At the r2SCANh level, Li4AuCl5 (space group P2/c) shows a calculated least direct gap of 3.87 eV, a calculated band gap with spin-orbit coupling of 3.52 eV, a density of 3.65 g/cm³ and an energy above competing phases of 11 meV/atom.
At the r2SCANh level, Ra2CdWO6 (space group P-3m1) shows a calculated least direct gap of 4.20 eV, a density of 8.00 g/cm³ and an energy above competing phases of 206 meV/atom.
According to r2SCAN meta-GGA, NaTmF4 (space group Pmn2_1) (remark: 4f levels left out) has a calculated least direct gap of 8.33 eV.
According to r2SCAN+U+rVV10, TiV2I6 (space group P-3m1) has a calculated least direct gap of 2.13 eV.
According to HSE06 hybrid DFT, LiBaSF (space group P4/nmm) has a calculated least direct gap of 4.61 eV, a density of 4.08 g/cm³ and an energy above competing phases of 40 meV/atom.
At the r2SCAN+U level, NaFeO2 (space group Cmc2_1) shows a calculated least direct gap of 3.60 eV.
At the r2SCAN+U+rVV10 level, MnO2 (space group Pbcn) shows a calculated least direct gap of 1.42 eV. Measurements on MnO2 (β, P42/mnm) find a band gap of 0.26 eV.
At the DFT (PBE) level, Li3SbSe3 (space group P6_3) shows a calculated least direct gap of 2.60 eV.
According to HSE06 hybrid DFT, KBa2InS4 (space group Ama2) has a calculated least direct gap of 3.58 eV.
According to HSE06 hybrid DFT, Li2ZrBr4Cl2 (space group C2/c) has a calculated least direct gap of 4.14 eV.
According to r2SCAN+U, Ba2Co2O5 (space group C2) has a calculated least direct gap of 2.13 eV.
At the r2SCAN+U level, VO2 (space group P21/c) shows a calculated least direct gap of 0.64 eV.
At the r2SCANh level, half-Heusler NaMgP shows a calculated least direct gap of 2.65 eV, a density of 2.06 g/cm³ and an energy above competing phases of 94 meV/atom.
According to HSE06 hybrid DFT, BaBeF4 (space group I41/a) has a calculated least direct gap of 9.91 eV.
At the HSE06+D3 level, LiSnF3 (space group P6_3mc) shows a calculated least direct gap of 5.52 eV, a density of 4.53 g/cm³ and an energy above competing phases of 35 meV/atom.
At the HSE06 hybrid DFT level, Nd2CuO4 (space group Cmce) (remark: 4f levels left out) shows a calculated least direct gap of 3.53 eV.
According to HSE06 hybrid DFT, LaCuSe2 (space group P21/c) has a calculated least direct gap of 1.72 eV.
According to HSE06 hybrid DFT, Cs2CaMoF6 (space group Fm-3m) has a calculated least direct gap of 2.33 eV.
At the HSE06 hybrid DFT level, CsH (space group P6_3/mmc) shows a calculated least direct gap of 3.99 eV. Measurements on CsH (Fm-3m) find a band gap of 4.4 eV (at zero pressure).
According to r2SCAN meta-GGA, UO3 (space group P4/mbm) (non-spin-polarized) has a calculated least direct gap of 2.17 eV. Measurements on UO3 (P21) find a band gap of 2.17 eV (experimental value quoted from Idriss).
At the HSE06 hybrid DFT level, Rb4LiCuO4 (space group C2/m) shows a calculated least direct gap of 2.85 eV.
At the HSEsol level, K3TaS4 (space group I-43m) shows a calculated least direct gap of 3.43 eV, a density of 3.11 g/cm³ and an energy above competing phases of 35 meV/atom.
At the r2SCAN+rVV10 level, anti-CdCl2-type Cs2O (space group R-3m) shows a calculated least direct gap of 2.18 eV. In the lab, Cs2O (R-3m) shows a smallest direct gap of 2.2 eV (powder, 4.2 K, optical absorption).
According to r2SCAN+U, NiMnF6 (space group P-31c) has a calculated least direct gap of 2.92 eV.